Task: estimate the HSE06 result for TlTaO3 [Pbcm].
Answer: calculated direct gap E_g,dir 4.166 eV

Q: What does HSE06@PBE give for GaY3N4 [P3m1] (at 8 GPa)?
A: The calculated direct gap E_g,dir is 1.711 eV.

Task: estimate the HSE06@PBE result for a 2D sheet of BiSbS3.
Answer: calculated direct gap E_g,dir 1.685 eV

Task: estimate the HSE06 result for Pb2HfSnO6 [Pmm2].
Answer: calculated direct gap E_g,dir 3.523 eV

Task: estimate the PBE result for Mg2SSe [P3m1] (-1% axial strain in the [0001] direction).
Answer: calculated direct gap E_g,dir 2.939 eV

Task: estimate the LAK result for VTl3Se4 [I-43m] (under biaxial strain of -3% in the (001) plane).
Answer: calculated direct gap E_g,dir 1.664 eV

Q: What does r2SCAN+rVV10 give for magnesium hafnate [R3c]?
A: The calculated direct gap E_g,dir is 5.895 eV.

Q: What does PBE give for Zn3Cd3STe5 [Cm] (under biaxial strain of -1.5% in the (001) plane)?
A: The calculated direct gap E_g,dir is 0.673 eV.

Q: What does HSE06 give for Al3GaN4 [P3m1]?
A: The calculated direct gap E_g,dir is 4.509 eV.
Measurements on Al3GaN4 (alloy, P63mc) find a band gap of 5.2 eV (film, doped, 295 K, photoluminescence).

Task: estimate the PBE result for PbGe2Te3 [P-3m1] (under biaxial strain of +1% in the (0001) plane).
Answer: calculated direct gap E_g,dir 0.632 eV

Q: What does PBEsol give for AgLuCs2I6 [Fm-3m] ([110]–[001] shear strain: +1.5%)?
A: The calculated direct gap E_g,dir is 2.130 eV.

Q: What does vdW-DF-cx give for CuK5Sb2 [R-3m] (under biaxial strain of +1.2% in the (0001) plane)?
A: The calculated direct gap E_g,dir is 1.058 eV.

Q: What does HSE06@PBE give for germanium carbide [P6_3mc] (with the lattice vectors of SiC)?
A: The calculated direct gap E_g,dir is 4.939 eV.

Q: What does GW (G₀W₀@PBE) give for fluorite titania?
A: The calculated direct gap E_g,dir is 2.803 eV.
In the lab, TiO2 (anatase, I41/amd) shows a smallest direct gap of 3.5 eV.

Q: What does LDA give for a sheet of SnO?
A: The calculated direct gap E_g,dir is 3.136 eV.

Task: estimate the PBE+D3(BJ) result for MoWS2Se2 [P-6m2].
Answer: calculated direct gap E_g,dir 1.164 eV
Experimentally, MoWS2Se2 (alloy, P63/mmc) has an optical gap of 1.74 eV (nanostructure, UV-Vis absorbance).